compound & space group & observed & functional & remark & result \\
\hline
KLaO2 & P63/mmc & - & DFT-HSE06 & - & lowest zone-centre optic mode frequency (negative when imaginary) 34.59 cm^-1 \\
AlN (aluminum nitride) & P4$_{2}$/mnm & AlN (P63mc): volume 10.43 Å³/atom (diffraction) & DFT (LDA) & - & volume 10.6 Å³ per atom \\
HfPdGeSi & Pmn2$_{1}$ & - & vdW-DF-C09 & doubtful: it includes the strain energy of another functional's geometry & heat of formation -0.44 eV atom⁻¹ \\
ordered Mg$_{0.5}$Zn$_{0.5}$Se & R3m & - & DSH & - & calculated direct gap E$_{g}$,dir 3.342 eV \\
NaBrF$_{2}$ & P6$_{3}$/mmc & - & DFT-PBEsol & - & heat of formation -1.74 eV atom⁻¹ \\
Sc$_{3}$Cu$_{2}$Al & P4/mmm & - & DFT-PBEsol & - & single-crystal elastic constant C33 123.0 GPa; single-crystal elastic constant C44 66.33 GPa; Drude ħω_p (rms average over x, y and z) 3.817 eV; ħω_p,ab 4.103 eV; free-carrier plasma energy in the c direction 3.169 eV; directionally averaged resistivity–mean free path product 13.58 10⁻¹⁶ Ω m² \\
ordered GeZr$_{0.5}$Ti$_{0.5}$O$_{4}$ & Cmm2 & - & DSH & - & calculated direct gap E$_{g}$,dir 4.632 eV \\
ordered Sr$_{2}$Ir$_{2}$Al$_{0.5}$Ga$_{0.5}$Si & I4mm & - & DFT-HSE06 & - & bulk elastic modulus 44 GPa \\
ordered In$_{0.2}$Ga$_{0.6}$Al$_{0.2}$Sb & Imm2 & - & DFT-HSE06 & - & calculated energy gap 0.80 eV \\
KAg$_{3}$HfSe$_{4}$ & P$\bar{4}$3m & - & DFT-PBEsol & without LO-TO splitting & ω$_{max}$(Γ) 257 cm^-1 \\
YCd$_{2}$PO$_{6}$ & R$\bar{3}$ & - & DFT-PBEsol & - & calculated direct gap E$_{g}$,dir 2.026 eV \\
Cs$_{2}$RbAgF$_{4}$ & Immm & - & DFT-r2SCAN & - & heat of formation -2.40 eV atom⁻¹ \\